{"compound": "Li2CaSiO4", "space_group": "Pmn21", "experimental value": "Li2CaSiO4 (I-42m): volume = 10.33 Å³/atom (diffraction)", "method": "r²SCAN", "volume [Å³ per atom]": 10.7}
{"compound": "Pb4TeBr6", "space_group": "Cm", "method": "r2SCAN+rVV10", "volume [Å³ per atom]": 31.2}
{"compound": "Zr2As3Se", "space_group": "P4mm", "method": "r2SCAN+rVV10", "volume [Å³ per atom]": 19.3}
{"compound": "Bi(TeO3)F", "space_group": "P21/c", "method": "r2SCAN+D4", "volume [Å³ per atom]": 15.2}
{"compound": "Th2Si(P2O7)3", "space_group": "P21/m", "method": "PBE0", "volume [Å³ per atom]": 15.5}
{"compound": "K2BaNi2P2", "space_group": "C2/m", "method": "r2SCAN+rVV10", "volume [Å³ per atom]": 23.5}
{"compound": "TaVH4", "space_group": "I41/amd", "method": "r²SCAN", "volume [Å³ per atom]": 7.1}
{"compound": "Li5SrPt", "space_group": "P4/mmm", "method": "r²SCAN", "volume [Å³ per atom]": 21.9}
{"compound": "HfSiSe", "space_group": "P4/nmm", "experimental value": "volume = 18.27 Å³/atom (diffraction)", "method": "GGA-PBEsol", "volume [Å³ per atom]": 17.6}
{"compound": "NaAs3O4Cl2", "space_group": "P1", "method": "r2SCAN+rVV10", "volume [Å³ per atom]": 16.5}
{"compound": "CsCu6P2", "space_group": "P4/mmm", "method": "r2SCAN+rVV10", "volume [Å³ per atom]": 17.5}
{"compound": "Zr4PdZn", "space_group": "Cmmm", "method": "GGA-PBE", "volume [Å³ per atom]": 20.4}
{"compound": "Sc3TcAl3Ge2", "space_group": "P-62m", "method": "r²SCAN", "volume [Å³ per atom]": 17.6}
{"compound": "CaOSe", "space_group": "P-43m", "method": "optB86b-vdW", "volume [Å³ per atom]": 20.2}
{"compound": "KSn2SbTe", "space_group": "R3m", "method": "r2SCAN+rVV10", "volume [Å³ per atom]": 33.6}
{"compound": "PdBe3", "space_group": "Pm-3n", "method": "r²SCAN", "volume [Å³ per atom]": 10.1}
{"compound": "In2Ga4O9", "space_group": "P-3c1", "method": "r²SCAN", "volume [Å³ per atom]": 10.7}
{"compound": "Li2SnSe3", "space_group": "Cc", "experimental value": "volume = 25.08 Å³/atom (173 K, diffraction)", "method": "r²SCAN", "volume [Å³ per atom]": 25.8}
{"compound": "HfZrCu", "space_group": "P4/nmm", "method": "r²SCAN", "volume [Å³ per atom]": 18.9}
{"compound": "Pb3SnSe3I2", "space_group": "P3m1", "method": "r2SCAN+rVV10", "volume [Å³ per atom]": 32.5}
{"compound": "RbTaOCl4", "space_group": "P2/c", "method": "r2SCAN+rVV10", "volume [Å³ per atom]": 24.3}
{"compound": "LiCuP", "space_group": "I4/mmm", "method": "GGA-PBEsol", "volume [Å³ per atom]": 16.9}
{"compound": "Na4Pt3", "space_group": "P4/mmm", "method": "GGA-PBEsol", "volume [Å³ per atom]": 19.8}
{"compound": "Cs2NbOCl5", "space_group": "I4mm", "method": "r2SCAN+rVV10", "volume [Å³ per atom]": 28.9}
{"compound": "CuIn3Ir2S8", "space_group": "Imm2", "method": "r²SCAN", "volume [Å³ per atom]": 20.0}
{"compound": "W2Se3S", "space_group": "P-6m2", "method": "optB86b-vdW", "volume [Å³ per atom]": 19.9}
{"compound": "PrPd2Hg4Tl3", "space_group": "I4/mmm", "method": "r2SCAN+rVV10", "volume [Å³ per atom]": 24.0}
{"compound": "LiMoBeB3", "space_group": "Pmm2", "method": "r²SCAN", "volume [Å³ per atom]": 9.0}
{"compound": "Tl2BrF", "space_group": "I-4m2", "method": "rev-vdW-DF2", "volume [Å³ per atom]": 29.3}
{"compound": "KNaB10C2", "space_group": "P4/nmm", "method": "r²SCAN", "volume [Å³ per atom]": 9.8}
{"compound": "Ti3Pt5", "space_group": "Ibam", "experimental value": "volume = 15.21 Å³/atom (diffraction)", "method": "r²SCAN", "volume [Å³ per atom]": 15.4}
{"compound": "Y3Be2Si4", "space_group": "P-62m", "method": "r²SCAN", "volume [Å³ per atom]": 17.8}